rev-vdW-DF2 gives MgSe (#194) a V/N of 24.8 Å3/atom. DFT-HSE06 predicts that GaMgSiN3 (#4) has a calculated direct band gap of 4.89 eV, a calculated Eg (with SOC) of 4.82 eV, a density ρ of 4.20 g/cm³ and an energy above the lowest-energy combination of other phases of 15 meV/atom. r²SCAN+rVV10 gives Li5SbTe (P4/mmm) a modulus of rigidity of 25 GPa and a Young's modulus E of 60 GPa. DFT-HSE06 predicts that Mg2CaN2 (#164) has a formation energy from the elements of -0.82 eV per atom. DD-r²SCANH with spin-orbit coupling gives VUKO6 (#14) a calculated Eg of 4.83 eV. DFT-r2SCAN predicts that DyRhIn (P-62m) has a V/N of 20.9 Å3/atom. As measured, it has a volume of 20.84 Å³/atom (diffraction). DFT-r2SCAN predicts that AlBa2CsO4 (#198) has a V/N of 18.9 Å3/atom. DFT-r2SCAN gives NaWO3 (Im-3) a total magnetic moment per atom of 0.00 μ_B/atom. DFT-r2SCAN predicts that Y2ON (#166) has a modulus of rigidity of 111 GPa and a Young's modulus E of 272 GPa. DFT-r2SCAN predicts that Co2KGe2 (#139) has a V/N of 19.4 Å3/atom. DFT-r2SCAN predicts that B3AsO6 (#9) has a density ρ of 2.29 g/cm³, an energy above the lowest-energy combination of other phases of 35 meV/atom and a crystal binding energy relative to isolated atoms of 6.04 eV per atom. DFT-r2SCAN predicts that a (190)-oriented AlSc4N3 surface (#63) has an E_surf of 1.31 J m⁻². G0W0 with spin-orbit coupling gives Sr4Te3Cl2 (#164) a calculated Eg of 3.51 eV. DFT-r2SCAN gives IrInSb (F-43m) a density ρ of 11.02 g/cm³, an energy above the lowest-energy combination of other phases of 84 meV/atom, a crystal binding energy relative to isolated atoms of 4.30 eV per atom and a N(EF) of 0.44 per eV per atom. DFT-r2SCAN gives Sc3CuSiS7 (#173) a V/N of 18.3 Å3/atom. DFT-HSE06 predicts that Al3SbBr6 (#173) has a calculated Eg of 3.12 eV. HSE06+D3 predicts that GeSi11C12 (#156) has a calculated Eg of 3.08 eV. DFT-r2SCAN gives MgAgNaSiO4 (#7) an incompressibility of 95 GPa. DFT-r2SCAN gives AlRu2As (#4) a total magnetic moment per atom of 0.00 μ_B/atom. DFT-r2SCAN predicts that TaCd2N3 (#36) has a density ρ of 8.06 g/cm³, an energy above the lowest-energy combination of other phases of 129 meV/atom and a crystal binding energy relative to isolated atoms of 4.52 eV per atom. DFT-r2SCAN predicts that LiGaO2 (Fd-3m) has a density ρ of 5.16 g/cm³, an energy above the lowest-energy combination of other phases of 40 meV/atom and a crystal binding energy relative to isolated atoms of 4.70 eV per atom. Experiment gives LiGaO2 (phase not stated) a density of 4187 kg/m³ (single crystal, orthorhombic 2mm). DFT-r2SCAN gives V2In2N (R-3m) (no spin) a density ρ of 7.30 g/cm³, a crystal binding energy relative to isolated atoms of 4.32 eV per atom and a N(EF) of 0.616 per eV per atom. DFT-r2SCAN predicts that NiLuSi2 (#63) has an incompressibility of 138 GPa. DFT-r2SCAN predicts that Ti3Cr2Ge3 (P63/mcm) has a V/N of 15.1 Å3/atom.